DFT results

1. O1 Sb1 Tl3 in Cm: r2SCAN+rVV10 volume per atom 26.8 Å^3/atom
2. In9 La11 Rh4 in Cmmm: r2SCAN volume per atom 27.8 Å^3/atom
3. Hf2 In1 S6 Zr1 in Cm: r2SCAN+rVV10 volume per atom 23.4 Å^3/atom
4. Ba8 O87 P16 Po1 Ta16 in R3: r2SCAN volume per atom 14.3 Å^3/atom
5. Ag3 Al1 S6 Sb2 in R-3: r2SCAN+rVV10 volume per atom 23.8 Å^3/atom
6. Ga2 P4 Sn1 Zn1 in I-42m: HSE06 volume per atom 21.6 Å^3/atom
7. As1 Ba2 La3 S2 Se2 in I4/mmm: PBEsol volume per atom 28.9 Å^3/atom
8. C2 N6 Zr7 in P4_332: PBEsol volume per atom 12.7 Å^3/atom
9. B15 Cu1 Zr8 in P-6m2, treated as non-magnetic: r2SCAN volume per atom 10.7 Å^3/atom
10. Ag2 F2 S1 Se1 Sr2 in P4/nmm: r2SCAN+rVV10 volume per atom 19.1 Å^3/atom
11. Cd4 Mg5 P20 Pd1 Si10 in I-4: r2SCAN volume per atom 20.7 Å^3/atom
12. Al (aluminum) in P4_132: PBEsol volume per atom 16.7 Å^3/atom [measured: Al (Fm-3m): volume = 16.60 Å³/atom (diffraction)]
13. Ge1 Ir1 O4 in P2/m: r2SCAN volume per atom 11.7 Å^3/atom
14. Ba5 Cs1 Nb1 Sb24 Ti17 in Fmm2: r2SCAN+rVV10 volume per atom 24.8 Å^3/atom
15. Au1 In3 K1 Pb1 in Cmcm: r2SCAN volume per atom 27.0 Å^3/atom
16. Os1 Si2 Sr1 in Cmcm: r2SCAN volume per atom 20.4 Å^3/atom